At the r2SCAN meta-GGA level, Ni3Pd [P2/m] shows a total magnetic moment per atom of 0.67 μB/atom. In experiments on Ni0.75Pd0.25 (alloy, Fm-3m), the saturation moment per atom is 0.59 μB. At the r2SCAN+rVV10 level, Ga2Al2GeSb2Te [C2] shows a total magnetic moment per atom of 0.00 μB/atom. At the r2SCAN meta-GGA level, Ga3Al4SbAs4P2 [Imm2] shows a total magnetic moment per atom of 0.00 μB/atom. According to r2SCAN meta-GGA, Ti3BN [Pnma] has a total magnetic moment per atom of 0.00 μB/atom. At the r2SCAN+rVV10 level, Os5Ga2Si6 [I4122] shows a total magnetic moment per atom of 0.00 μB/atom. At the r2SCAN+U level, Mg7Fe2O9 [Fm-3m] (remark: the magnetic order is undecided) shows a total magnetic moment per atom of 0.44 μB/atom. According to HSE06 hybrid DFT, Sr3ZnTe4 [P-421c] has a total magnetic moment per atom of 0.00 μB/atom. At the r2SCAN meta-GGA level, Sc3HfCu8 [P4/mmm] shows a total magnetic moment per atom of 0.00 μB/atom. According to r2SCAN+rVV10, Sc18Sb4N17 [P-3m1] has a total magnetic moment per atom of 0.00 μB/atom. At the r2SCAN meta-GGA level, CrFeCo2 [Ama2] shows a total magnetic moment per atom of 0.54 μB/atom. At the HSE06 hybrid DFT level, ordered Ga0.125Al0.875N [Cm] shows a total magnetic moment per atom of 0.00 μB/atom. According to r2SCAN meta-GGA, La2B12H [P4/mmm] has a total magnetic moment per atom of 0.00 μB/atom. According to r2SCAN meta-GGA, Ag3TaO4 [C2/c] has a total magnetic moment per atom of 0.00 μB/atom. At the r2SCAN+rVV10 level, Na2Si2Se5 [Cmcm] shows a total magnetic moment per atom of 0.00 μB/atom. According to r2SCAN+U, CuVO3 [Imma] has a total magnetic moment per atom of 0.00 μB/atom. At the HSE06 hybrid DFT level, MnTiO4 [Cmmm] shows a total magnetic moment per atom of 0.00 μB/atom. According to HSEsol, SrPbCu16Be7Si7Te32 [P-42m] has a total magnetic moment per atom of 0.00 μB/atom. At the r2SCAN+rVV10 level, Cs2NiC2 [P-3m1] shows a total magnetic moment per atom of 0.00 μB/atom. According to r2SCAN meta-GGA, Au3Zn [I4/mmm] has a total magnetic moment per atom of 0.00 μB/atom. According to r2SCAN meta-GGA, CsBaBi2Nb3O12 [R32] has a total magnetic moment per atom of 0.00 μB/atom. At the r2SCAN+U level, FeVSi2O6 [Pbca] shows a total magnetic moment per atom of 0.00 μB/atom. According to r2SCAN+rVV10, Ba2PdO3 [Immm] has a total magnetic moment per atom of 0.00 μB/atom. According to r2SCAN meta-GGA, LiMnPt2 [I4/mmm] has a total magnetic moment per atom of 0.00 μB/atom. According to r2SCAN+U, BaMnP2O7 [P-1] has a total magnetic moment per atom of 0.00 μB/atom. According to r2SCAN meta-GGA, Pd5Cd [Cmmm] has a total magnetic moment per atom of 0.00 μB/atom. According to r2SCAN meta-GGA, TiTcSi [P-62m] has a total magnetic moment per atom of 0.00 μB/atom. At the r2SCAN+rVV10 level, ScZrBi2 [Pmma] shows a total magnetic moment per atom of 0.00 μB/atom. According to r2SCAN+rVV10, La4PtSe3 [Cmmm] has a total magnetic moment per atom of 0.00 μB/atom. According to r2SCAN+rVV10, Sn3Ta2NbSe6 [P63] has a total magnetic moment per atom of 0.00 μB/atom. At the r2SCAN+rVV10 level, LiBi4S7 [C2/m] shows a total magnetic moment per atom of 0.00 μB/atom. According to r2SCAN meta-GGA, PbAs2O6 [C2/c] has a total magnetic moment per atom of 0.00 μB/atom. At the HSE06 hybrid DFT level, Cd16Ga15SbO16N16 [P1] shows a total magnetic moment per atom of 0.00 μB/atom.